NaTmS2 (R-3m): theory against experiment

Lattice constant c. Experiment gives 19.88 Å (α-NaFeO2 type, X-ray diffraction) and 19.767 Å (293 K, diffraction). Calculations give 19.6 Å with PBEsol.

Volume. Experiment gives 21.88 Å³/atom (293 K, diffraction). Calculations give 21.89 Å³/atom with r2SCAN, 22.51 Å³/atom with MACE-MPA-0 (machine-learned potential), 21.5 Å³/atom with r2SCAN+rVV10 and 21.61 Å³/atom with PBEsol.

Lattice constant a. Measurements give 3.916 Å (293 K, diffraction). Calculations give 3.908 Å with PBEsol.